cubic Zr2OsCu [Fm-3m, no. 225]
functional: r²SCAN
V/N: 17 Å^3/atom

monoclinic BaIn2SiS6 [Cc, no. 9]
functional: r2SCAN+rVV10
V/N: 25 Å^3/atom

RaBaBr4 [I41/amd]
functional: r2SCAN+rVV10
V/N: 39 Å^3/atom

tetragonal AgAuF4 [I4/mcm, no. 140]
functional: r²SCAN
V/N: 15 Å^3/atom
expt.: volume 15.12 Å³/atom (diffraction)